{"formula": "Na2ScSbSe4", "sg": "P2/m", "case": "Sn substituting for Sb, 1 in 4", "xc": "DFT-r2SCAN", "computed widest gap near the Fermi level [eV]": 0.968, "computed gap between filled and empty levels [eV]": 0.000}
{"formula": "wurtz-stannite Li2CdGeS4", "xc": "DFT-HSE06", "computed widest gap near the Fermi level [eV]": 3.464, "computed gap between filled and empty levels [eV]": 3.464, "measured": "band gap 3.1 eV (powder, diffuse reflectance)"}
{"formula": "CdHg4As2I4", "sg": "#4", "xc": "DFT-HSE06", "computed widest gap near the Fermi level [eV]": 1.674, "computed gap between filled and empty levels [eV]": 1.674}
{"formula": "rhombohedral perovskite BiAlO3", "case": "P_Al, 25% P-doped", "xc": "DFT-HSE06", "computed widest gap near the Fermi level [eV]": 3.774, "computed gap between filled and empty levels [eV]": 3.774}
{"formula": "Ga2Al4N3P3", "sg": "#8", "case": "neutral V_Al (site 4 of 4), 48-atom host supercell", "xc": "DD-RSH-CAM", "computed widest gap near the Fermi level [eV]": 1.183, "computed gap between filled and empty levels [eV]": 0.000}
{"formula": "SrY2O4", "sg": "Fd-3m", "case": "Ca substituting for Y, 1 in 8", "xc": "r2SCAN+D3(BJ)", "computed widest gap near the Fermi level [eV]": 4.296, "computed gap between filled and empty levels [eV]": 0.000, "measured": "undoped SrY2O4 (Pnma): band gap 6.1 eV (vacuum-ultraviolet reflectance)"}
{"formula": "Hg2Zn3SeTe4", "sg": "#8", "case": "S_Te (site 3 of 4), substituted fraction x = 1/12", "xc": "DFT-HSE06", "computed widest gap near the Fermi level [eV]": 0.514, "computed gap between filled and empty levels [eV]": 0.514}
{"formula": "SrAsH", "sg": "#160", "xc": "DFT-HSE06", "computed widest gap near the Fermi level [eV]": 1.331, "computed gap between filled and empty levels [eV]": 1.331}
{"formula": "Cs4Al4AsTe7", "sg": "#1", "case": "middle impurity pair", "xc": "DFT-r2SCAN", "computed widest gap near the Fermi level [eV]": 1.534, "computed gap between filled and empty levels [eV]": 0.447}
{"formula": "InGaZnO4", "sg": "#160", "xc": "DD-r2SCANH", "computed widest gap near the Fermi level [eV]": 3.737, "computed gap between filled and empty levels [eV]": 3.737, "measured": "InGaZnO4 (R-3m): band gap 3.5 eV (single crystal)"}
{"formula": "W3S4Te2", "sg": "#8", "case": "vanadium-on-W substitution (next to 5 S and 1 Te), substituted fraction x = 1/9", "xc": "r2SCAN+D3(BJ)", "computed widest gap near the Fermi level [eV]": 0.771, "computed gap between filled and empty levels [eV]": 0.000}
{"formula": "AgCrTiS4", "sg": "#3", "case": "vanadium-on-Ti substitution (site 2 of 2), substituted fraction x = 1/4", "xc": "DFT-HSE06", "computed widest gap near the Fermi level [eV]": 0.873, "computed gap between filled and empty levels [eV]": 0.873, "net spin moment of the cell [μB]": 13, "largest spin moment on one atom [μB]": 2.935}
{"formula": "InGa3As4", "sg": "#25", "xc": "GW (G0W0@r2SCAN)", "computed widest gap near the Fermi level [eV]": 1.070, "computed gap between filled and empty levels [eV]": 1.070, "measured": "In0.25Ga0.75As (alloy, F-43m): band gap 1.18 eV (film, strained on GaAs, optical measurement)"}
{"formula": "Cs3CuF6", "sg": "#2", "case": "Cl_F (site 3 of 3), substituted fraction x = 1/18", "xc": "PBE0", "computed widest gap near the Fermi level [eV]": 3.961, "computed gap between filled and empty levels [eV]": 3.841, "net spin moment of the cell [μB]": 6, "largest spin moment on one atom [μB]": 1.210}
{"formula": "cinnabar CdTe", "case": "Mg_Cd, substituted fraction x = 1/12", "xc": "DFT-r2SCAN", "computed widest gap near the Fermi level [eV]": 0.745, "computed gap between filled and empty levels [eV]": 0.745, "measured": "undoped CdTe (F-43m): band gap 1.45 eV (298 K)"}
{"formula": "CsCuCdSe2", "sg": "Cmme", "case": "S substituting for Se, 1 in 12", "xc": "MS0", "computed widest gap near the Fermi level [eV]": 2.041, "computed gap between filled and empty levels [eV]": 2.041}
{"formula": "Cs2Ag2TiS4", "sg": "#132", "case": "Zr_Ti, substituted fraction x = 1/4", "xc": "SCAN+rVV10", "computed widest gap near the Fermi level [eV]": 1.926, "computed gap between filled and empty levels [eV]": 1.926, "measured": "undoped Cs2Ag2TiS4 (P42/mcm): band gap 2.44 eV (optical absorption)"}
{"formula": "Cu2InGaS4", "sg": "#121", "xc": "PBEsol+SOC", "computed widest gap near the Fermi level [eV]": 0.208, "computed gap between filled and empty levels [eV]": 0.208}
{"formula": "alpha-TeO2", "sg": "#92", "case": "Ir_Te, substituted fraction x = 1/8", "xc": "r2SCAN+rVV10", "computed widest gap near the Fermi level [eV]": 1.518, "measured": "undoped TeO2 (P43212): band gap 3.69 eV (powder, 295 K, diffuse reflectance)"}
{"formula": "BeAl2SiN4", "sg": "#121", "xc": "DFT-PBEsol", "computed widest gap near the Fermi level [eV]": 3.280, "computed gap between filled and empty levels [eV]": 3.280}
{"formula": "TiSnS3Se", "case": "sheet", "xc": "DFT-HSE06", "computed widest gap near the Fermi level [eV]": 1.216, "computed gap between filled and empty levels [eV]": 1.216}
{"formula": "LiAgCl2", "sg": "#115", "case": "Te_Cl, substituted fraction x = 1/16", "xc": "r2SCAN0", "remark": "doubtful", "computed widest gap near the Fermi level [eV]": 2.471}
{"formula": "Cd2Zn5S6Te", "sg": "#160", "xc": "DFT-r2SCAN", "computed widest gap near the Fermi level [eV]": 0.551, "computed gap between filled and empty levels [eV]": 0.551}
{"formula": "chalcopyrite CuGaSe2", "sg": "I-42d", "xc": "evGW0@r2SCAN", "computed widest gap near the Fermi level [eV]": 0.773, "computed gap between filled and empty levels [eV]": 0.773, "measured": "band gap 1.68 eV (chalcopyrite)"}